Calculated properties

With CHGNet 0.3.0+D3(BJ) (machine-learned potential), we obtain for SrSnO3 (Cmcm) (+1.6% axial strain in the [100] direction) a volume of 13.6 Å³ per atom. In experiments on unstrained SrSnO3 (Pnma), the volume is 13.07 Å³/atom (diffraction).
Calculations on Ca6Mg2Cu3Ag (I4mm) with BEEF-vdW yield a volume of 26.8 Å³ per atom.
Calculations on ordered Mg0.5Cd0.5Se0.5S0.5 (I41md) with PBEsol yield a volume of 20.0 Å³ per atom.
Calculations on ordered SrLuCuSe1.5S1.5 (Cm) with HSE06 yield a volume of 22.6 Å³ per atom.
Calculations on La2InSn (P4/mmm) with HSE06 yield a volume of 30.6 Å³ per atom.
With vdW-DF3-opt2, we obtain for CaLaAlGaSi2 (C2/m) a volume of 22.1 Å³ per atom.
With Stillinger-Weber (force field), we obtain for ordered Cd0.4Hg0.6S0.6Se0.4 (Imm2) (biaxially strained by -1.2% in the (001) plane) a volume of 25.8 Å³ per atom.
Calculations on CaPdRuSi2 (F222) with SCAN yield a volume of 16.6 Å³ per atom.
Calculations on SiSSe (I212121) with PBEsol yield a volume of 23.6 Å³ per atom.
With r2SCAN, we obtain for Ag2ZnGeSe4 (I-4) a volume of 24.8 Å³ per atom.
With PBEsol, we obtain for MgSnTe2 (R-3m) (at 1.5 gigapascals) a volume of 27.8 Å³ per atom.
With PET-OMat-S (machine-learned potential), we obtain for AgIr2Cu (P4/mmm) a volume of 14.7 Å³ per atom.
Calculations on GaN (P42/mnm) with r2SCAN yield a volume of 11.9 Å³ per atom. When GaN (P63mc) is measured, the volume is 11.52 Å³/atom (diffraction).
With BEEF-vdW, we obtain for LaYO3 (P3m1) (1 + 1 superlattice) a volume of 15.4 Å³ per atom.
With HSE06, we obtain for BaAuCd3 (I4mm) a volume of 27.7 Å³ per atom.
With r2SCAN, we obtain for BeZn5S4Te2 (Cm) a volume of 21.4 Å³ per atom.